| Crystal | Space group | Method | Remark | Result | observed |
|---|---|---|---|---|---|
| CdCl2-type nickel(II) iodide | - | HSE06 | in its own antiferromagnetic order | magnetic moment 0.00 μB/atom | - |
| Eu | Im-3m | revPBE | - | volume 45.1 Å³/atom | - |
| monazite-type strontium selenate | - | r2SCAN+D4 | - | lattice constant a 6.846 Å; lattice constant b 7.324 Å; lattice constant c 8.637 Å; cell angle β 127.13 degrees | b = 7.34 Å (single crystal, single-crystal X-ray diffraction, on the paper's own axes) |
| 2H-tungsten diselenide | - | SCAN | - | volume 21.3 Å³/atom | volume 20.15 Å³/atom (diffraction) |